Calculated properties

| formula | space group | case | measured | theory | remark | result |
|---|---|---|---|---|---|---|
| NiGd4As | P4/mcc, tetragonal | - | - | PBE+U | - | highest spin moment of any atom 7.100 Bohr magnetons |
| Sr2ZrSnO6 | P4/m | - | - | PW91 | - | calculated E_g (direct) 3.742 eV |
| Ru2Co2SiGe | P-6m2, hexagonal | at 4 gigapascals | - | revPBE | doubtful | magnetic moment 0.0 μB/atom |
| MnCr2O4 (manganese chromite) | C2/m, monoclinic | - | - | DFT (PBEsol) | - | mean radius of the first coordination shell around the oxygen site 2.046 angstrom |
| Co3FeY2B4 | C222, orthorhombic | uniaxially strained by +3.6% along [001], zero transverse strain | - | DFT (PBEsol) | - | density of states within about 0.2 eV of the Fermi energy 0.398 states/eV per atom; energy relative to the unstrained structure 16.21 meV atom⁻¹; uniaxial stress σ (positive in tension) 12.31 GPa |
| NbCu3Se2S2 | Cmm2, orthorhombic | - | - | DFT (PBE) | - | average volume per atom 22 Å^3/atom |
| InTe (indium monotelluride) | P-6m2, hexagonal | - | - | PBE+D3(BJ) | - | frequency of the lowest Γ-point optical mode (negative values denote imaginary frequencies) 19.29 cm⁻¹ |
| CuAgO | Cmcm, orthorhombic | (100) in-plane biaxial strain of -1.5% | - | PBE+D3(BJ) | - | average electron effective mass 3.26 m₀ |
| NbWO5 | I4mm | - | - | DFT (PBEsol) | - | calculated density 4.622 g/cm3; mean nearest-neighbour distance 1.873 angstrom; a-axis lattice constant 5.239 angstrom; length of lattice vector c 9.339 angstrom; average Nb-site bond length (5 nearest neighbors) 1.929 angstrom |
| GeSSe | - | freestanding sheet | - | HSE06@PBE | doubtful | E_vac − E_VBM 6.1 eV |
| ordered Ge0.25Si0.75O2 | C2/m, monoclinic | (001) in-plane biaxial strain of +1% | - | rigid-ion Morse (force field) | - | average volume per atom 9 Å^3/atom |
| ordered NiSi0.5Ge0.5 | P4/mmm, tetragonal | - | - | DFT (LDA) | doubtful | mean carrier speed at the Fermi energy 5.783 10⁵ m/s |
| SnCs4S4 | P-43m, cubic | uniaxially strained by +1.5% along [110], zero transverse strain | - | DFT (PBE) | - | mean nearest-neighbour distance 2.933 angstrom; distance from sulfur to the closest atom in its first coordination shell 2.439 angstrom; maximum first-shell S–neighbour separation r_max 2.440 angstrom |
| Mn3FeNi12 | P4/mmm | +3% biaxial strain in the (001) plane | - | MEAM (force field) | - | average volume per atom 12 Å^3/atom |
| CuGaSe2 | P63/mmc | - | CuGaSe2 (I-42d): volume = 21.76 Å³/atom (293 K, diffraction) | MACE-MPA-0 (machine-learned potential) | - | average volume per atom 23 Å^3/atom |
| TiSiO4 (titanium orthosilicate) | P2/c, monoclinic | at 16 gigapascals | - | MS2 | - | average volume per atom 9 Å^3/atom |
| SnZn2GeO6 | R3, rhombohedral | - | - | mBJ | - | directional harmonic mean hole mass ⟨1/m_h*⟩⁻¹ 2.778 m₀ |
| TeF4 | P212121 | - | - | HSE06@PBE | - | calculated E_g (direct) 5.229 eV |
| ordered Mg0.5Cd0.5Te | P3m1, trigonal | (0001) biaxial strain, ε_∥ = +1.5%, ε_⊥ = 0 | - | PBE+SOC | - | average electron effective mass 0.11 m₀ |
| CsCl (cesium chloride) | Pm-3m, cubic | (110) in-plane biaxial strain of -3% | unstrained CsCl (Pm-3m): volume = 34.84 Å³/atom (diffraction) | AM05 | - | average volume per atom 34 Å^3/atom |
| HfVSi2 | P21/m, monoclinic | - | - | vdW-DF-cx | - | calculated energy band gap 0.0 eV |
| beta-nickel monoaluminide | - | (110) in-plane biaxial strain of +1.6% | - | DFT (PBE) | - | density of states within about 0.2 eV of the Fermi energy 0.422 states/eV per atom; mean carrier speed at the Fermi energy 7.213 10⁵ m/s; energy relative to the unstrained structure 5.749 meV atom⁻¹; average in-plane stress (tensile positive) 4.577 GPa |
| TiTaC2 | R-3m | - | - | DFT (r2SCAN) | - | density of states within about 0.2 eV of the Fermi energy 0.279 states/eV per atom; mean carrier speed at the Fermi energy 7.251 10⁵ m/s |
| ordered Mg0.5Zn0.5Se | R3m, rhombohedral | - | - | revPBE | - | ΔH_f -1.0 eV atom⁻¹ |